DFT results

Formula & Space group & Case & Method & Atomic volume [Å³ per atom] & expt. \\
\hline
Hf2TiS3Se3 & R3 & - & rVV10 & 23 & - \\
InMnGaF6 & P312 & -3% biaxial strain in the (0001) plane & AM05 & 17 & - \\
YZrO2 & P4/mmm & - & r2SCAN & 13 & - \\
LuCu2GaS4 & I-4 & - & HSE06 & 21 & - \\
Sr2SeTe & P4/mmm & - & r2SCAN & 35 & - \\
Co4SiGe & Imma & - & r2SCAN & 12 & - \\
GaAl2N3 & I-4m2 & - & LDA & 11 & - \\
KRbMg3GeP4 & P2 & +1.2% [001] uniaxial strain & PBEsol & 25 & - \\
Ge2SO3 & Cm & - & r2SCAN+rVV10 & 14 & - \\
Mg5ZnO6 & P4/mmm & - & PET-MAD-S 1.6 (machine-learned potential) & 9 & - \\
Ti2CuGe & P4/mmm & - & MACE-MPA-0 (machine-learned potential) & 15 & - \\
Cd2HgSeTe2 & Imm2 & - & optB88-vdW & 34 & - \\
K4ZnSb2 & R-3m & under biaxial strain of -2% in the (10-10) plane & HSE06 & 42 & - \\
Be2ZnCdS4 & Pc & - & HSEsol & 18 & - \\
CaMg2NSb & P4/mmm & - & LDA & 18 & - \\
HfZrV2Si2 & I4mm & - & r2SCAN & 16 & - \\
SrBi2ZrO6 & R3 & at 6 GPa & SevenNet-0 (machine-learned potential) & 15 & - \\
HfNb2Si6 & C222 & - & r2SCAN & 15 & - \\
SnSi2Ge3 & P3m1 & - & HSE06 & 24 & - \\
SrLa2Hg3 & P4/mmm & - & PBEsol+D3(BJ) & 28 & - \\
Mg3N2 & P63/mmc & - & optB88-vdW & 13 & - \\
Al3NPAs & Imm2 & under biaxial strain of -3% in the (001) plane & r2SCAN & 17 & - \\
Zr4RhGa & I422 & - & HSE06 & 20 & - \\
rutile GeO2 & P42/mnm & - & LDA & 9 & volume 9.20 Å³/atom (diffraction) \\
TiVWCo & Imm2 & - & SevenNet-0 (machine-learned potential) & 14 & - \\
Ba8P4SO & C2/m & - & r2SCAN+D3(BJ)-ATM & 34 & - \\
zincblende SnGe & - & at 2 GPa & WC & 28 & - \\
BaHBrCl & Pm & under biaxial strain of -0.5% in the (001) plane & r2SCAN+D4 & 27 & - \\
PdPtH6 & R-3 & - & WC & 8 & - \\
SiGe & P63mc & -0.5% biaxial strain in the (10-10) plane & Tersoff (force field) & 21 & - \\
ZrRuFePb & F-43m & - & PBEsol & 16 & - \\
CdZn3S3Se & P3m1 & - & PBEsol & 21 & - \\